DFT results

1. Ti6GaAs2 (space group P-62m): HSE06 theoretical Eg 0.00 eV
2. mercury thallium fluoride HgTl₂F₂ (space group I4/mmm): PBE0-1/3 theoretical Eg 2.46 eV
3. CsCl-type AlPt: PBEsol theoretical Eg 0.00 eV [measured: AlPt (cubic chiral B20 (FeSi type), P213): band gap 0 eV (metallic, no gap)]
4. indium gallium aluminum phosphide In₂GaAlP₄ (space group P-4m2): PBEsol theoretical Eg 1.26 eV [measured: Al0.25Ga0.25In0.5P (alloy, F-43m): band gap 2.25 eV (disordered alloy, at direct-indirect crossover composition)]
5. TaVCN (space group P31m): HSE06 theoretical Eg 0.00 eV
6. GaGeS (space group C2/m): HSE06 theoretical Eg 0.39 eV
7. titanium molybdenum germanide TiMoGe (space group I4/mmm): HSE12+SOC theoretical Eg 0.00 eV
8. TiSn₂S₃Se₃ (space group P3m1), at 0.5 GPa: HSE06 theoretical Eg 0.96 eV
9. Fr6Se2IBr (space group P-6m2): HSE06 theoretical Eg 2.13 eV
10. InAl2P3 (space group Imm2), at 2 GPa: PBEsol theoretical Eg 1.38 eV
11. ZnPSe₂S (space group P-1): DD-RSH-CAM theoretical Eg 2.94 eV
12. zinc hexafluorozirconate (space group R-3): HSE06 theoretical Eg 8.52 eV
13. Zn₆S₂Te₃Se (space group P1): evGW0@r2SCAN theoretical Eg 2.59 eV
14. Sr3SSe2 (space group Immm): revM06 theoretical Eg 4.58 eV
15. silicon tetrabromide (space group I-42m), at 2 GPa: r2SCAN+D3(BJ) theoretical Eg 4.37 eV
16. yttrium gallium oxide Y₃Ga₅O₄ (space group C2): TM theoretical Eg 0.00 eV
17. WCoAl₅ intermetallic (space group P4/mmm): HISS theoretical Eg 0.00 eV
18. calcium palladium arsenide CaPdAs (space group P-6m2): HSE06 theoretical Eg 0.00 eV
19. AlCdAsSe (space group R3m): PBEsol0 theoretical Eg 2.53 eV
20. TaOsRh₂ intermetallic (space group P4/mmm): HISS theoretical Eg 0.00 eV
21. Bi2Si2O7 (space group C2/m), at 12 GPa: HSE06 theoretical Eg 4.10 eV
22. CaRb₂Cl₂I₂ (space group I4/mmm): HSE06 theoretical Eg 5.15 eV
23. LaYSn₂ intermetallic (space group P4/mmm): rMS-RPBEl theoretical Eg 0.00 eV
24. RhLiKRbH₆ (space group P3m1): HISS+SOC theoretical Eg 5.08 eV
25. Mg₄ZnCd₃Hg₄ intermetallic (space group P-43m), on the lattice of Mg4ZnCd3In4: HSEsol theoretical Eg 0.00 eV
26. Ca₄SiGeO₈ (space group F222): vdW-DF-cx theoretical Eg 3.98 eV
27. black phosphorus, +3% shear strain between [100] and [001]: optPBE-vdW (remark: doubtful: so small a gap may close between the k-points) theoretical Eg 0.07 eV [measured: unstrained P (black phosphorus, Cmce): band gap 0.3 eV (bulk)]
28. gallium aluminum nitride GaAl₂N₃ (space group P3m1): PBEsol theoretical Eg 2.93 eV [measured: GaAl2N3 (alloy, P63mc): band gap 4.87 eV (film, optical transmittance and reflectance)]
29. PbSb2O6 (space group C2/m), on the lattice of PbV2O6: HSE06 theoretical Eg 2.16 eV [measured: PbSb2O6 (P-31m): optical gap 3.54 eV (taking the edge as indirect, at an unstated temperature, by diffuse reflectance, on a powder)]
30. potassium indium oxide KInO₂ (space group P6₃/mmc): HSE06 theoretical Eg 3.73 eV
31. Pt₂AuZn₃ intermetallic (space group P4/mmm), at 1.5 GPa: r2SCAN theoretical Eg 0.00 eV
32. SrMgAl₄ intermetallic (space group P6/mmm), +1% uniaxial strain along [11-20]: HISS theoretical Eg 0.00 eV